- Al4CuInO8 (F-43m), neutral Cu monovacancy (V_{Cu}), 56-atom supercell, elemental reference states: PET-OMat-S (machine-learned potential) defect formation enthalpy ΔHf -0.2 eV
- CoFeSb2Ti2 (P-4m2), neutral Fe on the Sb site (Fe_{Sb}), 24-atom supercell: r2SCAN+rVV10 (remark: doubtful) N(E) within ~0.4 eV of EF 0.411 states/eV per atom, near-EF spin polarization -27.95 %, net magnetic moment of the simulation cell (spin only) 6.298 μ_B, maximum spin magnetic moment on a single atom 3.053 μ_B
- Co5Pd3 (I4/mmm): r2SCAN-L N(E) within ~0.4 eV of EF 0.993 states/eV per atom, near-EF spin polarization -73.01 %, maximum spin magnetic moment on a single atom 1.864 μ_B
- SnGe7C2 (I-4m2), neutral C-on-Ge antisite (site 4 of 4), 50-atom cell: PBEsol N(E) within ~0.4 eV of EF 0.257 states/eV per atom
- SrTe (P63/mmc), (10-10) surface, 11.9 Å film: HSE06 CBM depth below vacuum 3.0 eV [experimental value: SrTe (Fm-3m): electron affinity 2.4 eV (temperature dependence of conductivity and thermionic emission)]
- Ca2GaSi (Amm2): LDA N(E) within ~0.2 eV of EF 0.355 states/eV per atom, Fermi-surface average of vF 3.954 10⁵ m/s
- F3N2OSr6 (C2/m), (010) face, thickness t = 11.1 Å: r2SCAN (remark: doubtful: the average over energy may be far from the value at the Fermi level itself, and can even change the other way) N(E) within ~0.2 eV of EF 0.182 states/eV per atom
- Hf5In2Nb (I4/mmm), (100) face, thickness t = 6.5 Å: PET-OMAD-S (machine-learned potential) E_surf 1.5 J m⁻²
- CaLaCuSe2Te (Cmcm), Cl substituting for Te, 1 in 6: HSE06 calculated largest Eg near the Fermi energy 1.522 eV, calculated HOMO-LUMO gap 0.000 eV
- AlAs2In2Sb (Cm), (010) face, thickness t = 10.8 Å: r2SCAN CBM depth below vacuum 4.0 eV
- LiNbO2 (P63/mmc), Pt substitutional on Nb (Pt_{Nb}), site fraction 1/8: optB88-vdW (remark: doubtful) net magnetic moment of the simulation cell (spin only) 0.000 μ_B, maximum spin magnetic moment on a single atom 0.000 μ_B
- AuK2Sb (Cmcm), neutral interstitial K (K_{i}), 32-atom supercell: PBEsol (remark: doubtful) net magnetic moment of the simulation cell (spin only) 0.246 μ_B, maximum spin magnetic moment on a single atom 0.020 μ_B